SnZrHfN [P-6m2, hexagonal] by DFT (r2SCAN) -> average volume per atom 17.0 Å3/atom
Pt4Ni6LiAu [I4/mmm] by DFT (PBEsol) -> average volume per atom 12.7 Å3/atom
ZnTi2N [R-3m, rhombohedral] by vdW-DF-C09 -> average volume per atom 12.7 Å3/atom
BaSrLa2Au4Sn4 [C2/m] by WC -> average volume per atom 27.2 Å3/atom
MoFr2OCl5 [I4mm, tetragonal] by PBEsol+U -> average volume per atom 30.4 Å3/atom
Sc2FePd [P4/mmm] by DFT (PBEsol) -> average volume per atom 15.8 Å3/atom
GaZn2Nb [P4/mmm, tetragonal] by optB86b-vdW -> average volume per atom 15.1 Å3/atom
Cd2Si2P3Sb [C2] by DFT (r2SCAN) -> average volume per atom 23.3 Å3/atom
ordered Cd0.25Hg0.25Zn0.5Se [P-42m, tetragonal] by DFT (PBEsol) -> average volume per atom 25.2 Å3/atom
Sc5LuN6 [P-3m1, trigonal] by r2SCAN+SOC -> average volume per atom 11.7 Å3/atom
TeBr3 [Cm, monoclinic] by HSE06+D3 -> average volume per atom 36.8 Å3/atom
Ti2CO [I41/amd] by DFT (r2SCAN) -> average volume per atom 10.0 Å3/atom
KLaO2 [R-3m], at 7.5 GPa by PET-MAD-S 1.6 (machine-learned potential) -> average volume per atom 16.8 Å3/atom; vs measured: KLaO2 (R-3m) at ambient pressure: volume = 18.49 Å³/atom (diffraction)
AlK2H5 [P4/mmm, tetragonal] by HISS -> average volume per atom 15.3 Å3/atom
Mo3Ti [Immm, orthorhombic] by PET-OMat-S (machine-learned potential) -> average volume per atom 15.8 Å3/atom
Sn2PtBaSi [I4mm, tetragonal] by DFT (r2SCAN) -> average volume per atom 24.4 Å3/atom
Zn4BeSSe4 [R3m, rhombohedral] by PET-OMat-S (machine-learned potential) -> average volume per atom 21.7 Å3/atom
Li3N [Pm-3m, cubic], -2% uniaxial strain along [001] by BEEF-vdW -> average volume per atom 14.2 Å3/atom; vs measured: unstrained Li3N (P6/mmm): volume = 11.36 Å³/atom (diffraction)
Al2In4As3Sb3 [P3m1, trigonal] by PET-OMat-S (machine-learned potential) -> average volume per atom 30.8 Å3/atom
SrCaHgF6 [Imm2] by TM -> average volume per atom 14.7 Å3/atom
rock salt TiN [Fm-3m, cubic] by LAK -> average volume per atom 9.8 Å3/atom; vs measured: volume = 9.49 Å³/atom (diffraction)
half-Heusler SnPdHf by DFT (PBEsol) -> average volume per atom 20.8 Å3/atom; vs measured: volume = 20.83 Å³/atom (diffraction)
BeK2O2 [I4/mmm, tetragonal] by PBEsol+D3(BJ) -> average volume per atom 17.1 Å3/atom
NiTiGe [P4/nmm, tetragonal] by PET-OMat-S (machine-learned potential) -> average volume per atom 14.2 Å3/atom
YSF [Pnma, orthorhombic] by DFT (PBEsol) -> average volume per atom 20.0 Å3/atom; vs measured: YSF (P63/mmc): volume = 19.88 Å³/atom (diffraction)
ordered In0.25Ga0.625Al0.125N [P3m1, trigonal] by DFT (r2SCAN) -> average volume per atom 12.3 Å3/atom
TiSTe [P-6m2, hexagonal] by r2SCAN+D3(BJ) -> average volume per atom 22.9 Å3/atom
Be2Mg2Se3Te [R3m] by rSCAN -> average volume per atom 23.1 Å3/atom
AgCu7 [Fm-3m, cubic] by r2SCAN-L -> average volume per atom 12.5 Å3/atom
PtBaK2O4 [I-4m2, tetragonal] by optB88-vdW -> average volume per atom 17.4 Å3/atom
SnZn2SeS3 [Cm, monoclinic] by DFT (r2SCAN) -> average volume per atom 23.4 Å3/atom
cubic BP by MS1 -> average volume per atom 11.7 Å3/atom; vs measured: volume = 11.68 Å³/atom (diffraction)